Simulation summary

- rock-salt AgBr (Fm-3m), pressurized to 6 GPa: PBE theoretical minimum direct band gap 2.837 eV; vs observed: AgBr (phase not stated) at ambient pressure: smallest direct gap 4.44 eV (4.2 K, exciton peak plus binding energy, optical absorption)
- cotunnite-type CaH2, -0.8% biaxial strain parallel to (010): PBE mean atomic volume 12 Å³ per atom; vs observed: unstrained CaH2 (Pnma): volume 12.25 Å³/atom (150 K, diffraction)
- Fe2PtNi (P3m1): SevenNet-0 (machine-learned potential) bulk modulus B 239 GPa
- Sr2MgB2O6 (C2/m), +1.5% biaxial strain parallel to (010): PBE lattice parameter along the a axis 9.263 Å, b 5.160 Å, lattice constant c 6.288 Å, volumetric mass density 3.998 g/cm^3, nearest-neighbor distance averaged over all atoms 1.682 Å, smallest first-neighbour distance of oxygen 1.386 Å; vs observed: Sr2MgB2O6 (C2/m): a = 9.046, b = 5.158, c = 6.103 Å (single crystal, 113 K, single-crystal X-ray diffraction, on the paper's own axes)